First-principles data

Measurements on K2PdCl4 (P4/mmm) find a formation enthalpy of -1.621 eV/atom (298 K). PBEsol gives K2PdCl4 (space group P4/mmm) a ΔHf of -1.4 eV/atom. PBEsol gives ZnPdP (space group F-43m) a ΔHf of -0.2 eV/atom. HSE06 predicts that Sn2CSi (space group #160) has a ΔHf of 0.6 eV/atom. Experimentally, TiCu (P4/nmm) has a formation enthalpy of -0.115 eV/atom (powder, calorimetry). r2SCAN gives TiCu (space group #51) (remark: doubtful: it relaxed to a cell whose proportions differ from the given one's by over 8%) a ΔHf of -0.1 eV/atom.